Calculated properties

Compound & Space group & Case & Method & Remark & Work function [eV] & lab value \\
\hline
NiPd(10-10) & R-3m & 3.8 Å thick & DFT (PBEsol) & - & 4.98 & - \\
Fe2Cr & - & thin (10-10)-oriented layer, thickness ≈ 10 Å, indexed as {211} in the underlying cubic cell, Ru substituted for the outermost Fe & WC & doubtful & 4.80 & - \\
NaO2 & - & thin (010)-oriented layer, approximately 8 Å thick, with S on the outermost O sites & optB86b-vdW & - & 4.94 & - \\
GeTiO3 & - & aluminum-for-germanium substitution in a sheet, 1/6 substitution & SCAN & doubtful & 4.49 & - \\
CoFe3(010) & Cmmm & 4.0 Å thick & DFT (PBEsol) & - & 4.87 & - \\
FeAuTe2(10-10) & P-3m1 & 10.7 Å thick & DFT (PBEsol) & doubtful & 4.79 & - \\
NiAl & - & (11-20) film, about 8 Å thick ({110} on the underlying cubic axes), with Ga for the outermost Al & r2SCAN meta-GGA & - & 4.52 & - \\
TaMoSe4 & - & Bi substituting for Ta in a sheet, 25% Bi & DFT (PBE) & - & 5.28 & - \\
TaP(11-20) & P-6m2 & 9.9 Å thick & DFT (PBEsol) & - & 4.19 & - \\
WZrTe8(100) & P422 & 13.0 Å thick & revPBE & - & 4.49 & - \\
fcc La(001) & - & 12.8 Å thick & DFT (PBEsol) & - & 2.93 & La (P63/mmc): work function 3.3 eV (value at 0 K) \\
L12 Zn3Ti(111) & - & 13.4 Å thick & optB86b-vdW & - & 4.09 & - \\
TaGe2 & - & thin (0001)-oriented layer, approximately 11 Å thick, with As on the outermost Ge sites & DFT (PBE) & - & 4.28 & - \\
SnHfSe2S2 & - & 2D form & DFT (PBE) & - & 6.15 & - \\
Cu(110) & - & 6.3 Å thick & DFT (PBEsol) & - & 4.47 & work function 4.5 eV (single crystal, (110) face, angle-resolved photoemission) \\
ZrCl & - & sulfur-for-chlorine substitution in a sheet, with 25% sulfur & WC & doubtful & 5.38 & - \\
GeBi2Te4 & - & bromine-for-tellurium substitution (next to 6 Bi) in a sheet, 25% Br-doped, at an in-plane biaxial strain of +3% & DFT-LDA & doubtful & 4.12 & - \\
ordered Ta0.5Nb0.5C(11-20) & P-6m2 & 6.1 Å thick & DFT (PBEsol) & - & 3.85 & - \\
TiSSe & - & 2D form & DFT-LDA & - & 5.70 & - \\
α-Gd(0001) & - & 5.8 Å thick & r2SCAN meta-GGA & - & 3.60 & work function 3.3 eV ((0001) face, 295 K, angle-resolved photoemission with synchrotron radiation) \\
Ag & - & thin (0001)-oriented layer, approximately 7 Å thick, with In on the outermost Ag sites & DFT (PBE) & - & 3.45 & - \\
FeB-type LaSi(010) & - & 6.0 Å thick & DFT (PBE) & - & 3.00 & - \\
Ge3Si3P4As2 & - & tin-for-arsenic substitution (next to 2 Ge and 1 Si) in a sheet, 1/6 substitution & DFT (PBEsol) & doubtful & 5.19 & - \\
Ta2HfO6(10-10) & P-3m1 & 9.4 Å thick & RPBE & - & 3.72 & - \\